formula	symmetry	case	method	remark	result	measured
Li2H4TeO6	No. 12	-	HSE06	-	theoretical energy gap 4.80 eV	-
Mg8Hg4Ti8O11	No. 166	-	r2SCAN	-	D_calc 6.64 g/cm³; signed distance to the hull of all other phases (positive above) 65 meV/atom; cohesive energy 4.78 eV per atom; DOS at the Fermi level 0.16 per eV per atom	-
CaIrO3	P21/c	no spin	r2SCAN	-	average volume per atom 11.4 A^3/atom	CaIrO3 (Cmcm): volume 11.34 Å³/atom (298 K, diffraction)
La2Pd4Ga3	No. 64	-	r2SCAN	-	average volume per atom 19.2 A^3/atom	-
Ca2HfO4	Pbam	-	r2SCAN	-	incompressibility 136 GPa	-
HgIr2S5	No. 12	-	r2SCAN	-	average volume per atom 20.7 A^3/atom	-
NbO(PO4)	No. 19	-	r2SCAN	-	average volume per atom 14.3 A^3/atom	NbO(PO4) (P4/n): volume 11.97 Å³/atom (diffraction)
Cd3N2	No. 206	spin-restricted	r2SCAN+rVV10	-	D_calc 7.71 g/cm³; cohesive energy 2.33 eV per atom; DOS at the Fermi level 0.02 per eV per atom	Cd3N2 (Ia-3): density 7.67 g/cm³
ThOs2P2	Pnma	(100) surface	r2SCAN	-	surface energy 1.55 J m-2	-
MnReO5	No. 2	-	r2SCAN	-	theoretical E_g (direct) 0.80 eV	-
Ba2AlNbO6	No. 194	-	r2SCAN	-	average volume per atom 13.1 A^3/atom	-
Ba3Si6O9N4	No. 143	-	r2SCAN	-	incompressibility 93 GPa	-
Ta2Sb	No. 129	(001) surface plane	r2SCAN	-	surface energy 0.11 J m-2	-
CaMn(BO3)2	No. 148	-	r2SCAN	-	ΔE_f -2.64 eV per atom	-
EuAg3MgIr3(SO4)8	No. 12	-	r2SCAN	-	incompressibility 62 GPa	-
K2MgP2S6	No. 14	-	r2SCAN+rVV10	-	average volume per atom 25.1 A^3/atom	-
PdAu6In	No. 139	(112) surface plane	r2SCAN	-	surface energy 0.97 J m-2	-
Nd2Se2S	Pnma	-	HSE06	4f levels left out	theoretical energy gap 1.07 eV	-
Ga5As3Te3	No. 157	-	G0W0 with spin-orbit coupling	-	theoretical energy gap 1.05 eV	-
Ti4ON3	No. 166	-	r2SCAN	-	average volume per atom 9.6 A^3/atom	-
Pr3Ag3Sb4	No. 220	-	r2SCAN+rVV10	4f moments left out	total magnetic moment per atom 0.00 Bohr magnetons per atom	-
CaMnP4O12	No. 15	-	r2SCAN+U	-	modulus of rigidity 27 GPa; elastic modulus (E) 69 GPa	-
Cs2GeSe3	No. 12	-	r2SCAN	-	total magnetic moment per atom 0.00 Bohr magnetons per atom	-
Ti18O17N13	Amm2	-	r2SCAN	-	average volume per atom 11.4 A^3/atom	-
Ge20Sb3I4	No. 223	face: (1 0 0)	r2SCAN+rVV10, with faces that a learned potential relaxed and DFT didn't	-	nanoparticle formation energy ΔE_f at a size of 5 nm, using slab models relaxed only with a machine-learned interatomic potential 0.097 eV per atom	-
HfGe4O10	No. 60	-	G0W0 with spin-orbit coupling	-	theoretical energy gap 4.80 eV	-
KCuZnTe2	No. 119	(105) surface plane	r2SCAN	-	surface energy 0.22 J m-2	-
Ti3Cu2ZnGa6	P4/mmm	-	r2SCAN+rVV10	-	ΔE_f -0.43 eV per atom	-
monoclinic NbTe2	C2/m	-	optB86b-vdW	-	ΔE_f -0.46 eV per atom	-
InP	-	-	r2SCAN+rVV10	-	total magnetic moment per atom 0.00 Bohr magnetons per atom	-
Zn2InAsTe2	No. 44	-	r2SCAN+rVV10	-	D_calc 5.66 g/cm³; signed distance to the hull of all other phases (positive above) 16 meV/atom; cohesive energy 2.81 eV per atom	-
NiZr2Te4	P-1	-	r2SCAN	-	total magnetic moment per atom 0.00 Bohr magnetons per atom	-